We ran AM05 on cubic palladium in No. 225 and found that its atomic volume is 15 Å3/atom. As measured, it has a volume of 14.71 Å³/atom (diffraction).